First-principles data

| Compound | Space group | Case | experiment | Theory | Result |
|---|---|---|---|---|---|
| CdSiP2 | I-42d | - | - | r2SCAN+rVV10 | magnetic moment 0.00 μ_B/atom |
| Co9LaSi4 (103) | No. 140 | - | - | r²SCAN | surface energy γ 2.20 J/m² |
| BaN2 | C2/c | - | - | GGA-PBEsol | magnetic moment 0.00 μ_B/atom |
| VNb2C2 | No. 12 | - | - | r²SCAN | volume per atom 12.2 A^3/atom |
| InBa4SbO8 | No. 65 | - | - | HSE | calculated smallest direct gap 4.28 eV; calculated band-gap energy (incl. SOC) 4.19 eV |
| KPN2 | No. 122 | - | - | r²SCAN | magnetic moment 0.00 μ_B/atom |
| Ta2AgLaO7 | No. 119 | - | - | r²SCAN | compression modulus 113 GPa |
| Ga2GeSe | No. 122 | gap: HSE06, wavelength: 589, thickness: 500 | - | r2SCAN+rVV10 | calculated Kane energy at the minimum direct band gap 15.72 eV |
| L21 GaFeCo2 (210) | - | - | - | r²SCAN | E_vac − E_F 4.28 eV |
| YSbS4 | No. 2 | - | - | r2SCAN+rVV10 | density 3.61 g/cc; ΔE vs. competing phases 127 meV/atom; cohesive energy per atom 4.27 eV/atom |
| NiSbAs | Pmn21 | - | - | r²SCAN | volume per atom 18.6 A^3/atom |
| Fe3Ta4 | No. 191 | - | - | r²SCAN | density 14.12 g/cc; ΔE vs. competing phases 17 meV/atom; cohesive energy per atom 6.61 eV/atom; total density of states (TDOS) at E_F 0.72 per eV per atom |
| NiCrP | No. 62 | - | net moment 0.272 μB/atom (with 9.7% by weight of a second NiCrP phase, at 4.2 K, from an Arrott plot of magnetisation, on a polycrystal) | r²SCAN | maximum local magnetic moment 2.83 Bohr magnetons; J_s 0.99 T; unsigned degree of spin polarisation at E_F 75 %; energy by which FM order is favored over the best competing order 69 meV per magnetic atom |
| chalcopyrite MgSiAs2 | I-42d | start: r²SCAN | band gap 1.83 eV | GW (G0W0 from r2SCAN) | calculated band gap 2.09 eV |
| Ag5Zn4Al | P4/mmm | - | - | r²SCAN | density 8.80 g/cc; ΔE vs. competing phases 28 meV/atom; cohesive energy per atom 2.40 eV/atom; total density of states (TDOS) at E_F 0.23 per eV per atom |
| rock-salt CsF | Fm-3m | no spin | CsF (Fm-3m): bulk modulus 25 GPa (295 K, average of room-temperature measurements in Landolt-Börnstein) | r²SCAN | compression modulus 26 GPa |